First-principles data

AlHAsO4(OH) in Cm
functional: r2SCAN+rVV10
crystal density: 3.99 g/cm³
cohesive energy (E_coh): 4.61 eV atom⁻¹

Ba2OSe in P4/nmm
functional: r²SCAN
VB-edge O(p) orbital fraction: 28 %

aluminum phosphide (AlP) in P42/mnm
functional: r²SCAN
total magnetic moment per atom: 0.00 Bohr magnetons per atom

indium tin telluride (In2SnTe4) in C2/c
functional: r2SCAN+rVV10
calculated lowest direct bandgap: 1.14 eV

barium niobium oxide (BaNb2O6) in Pbam
functional: HSE06
calculated Eg: 4.13 eV
measured: BaNb2O6 (C2221): band gap 3.84 eV (powder, diffuse reflectance)

thulium platinum boride (TmPt3B) in I4mm
functional: PBE
compression modulus: 184 GPa

lutetium sulfide (LuS2) in P21/c
functional: HSE06
atomic volume: 19.2 A^3/atom

strontium chromium molybdenum oxide (Sr2CrMoO6) in I4/m
functional: r2SCAN+U
atomic volume: 12.1 A^3/atom

SmRuSi in P4/nmm
functional: PBE
compression modulus: 91 GPa

Be4TeSe3 in Pmn21
functional: HSEsol
atomic volume: 18.0 A^3/atom

Co3F8 in C2/m, element: Co
functional: r2SCAN+U+V
mean Hubbard parameter U from r2SCAN linear-response calculations: 5.89 eV
average intersite interaction V with the ligands from r2SCAN linear-response theory: 0.80 eV

Na-Au-Tl compound Na2AuTl in Pnma, spin-unpolarized
functional: r²SCAN
atomic volume: 24.5 A^3/atom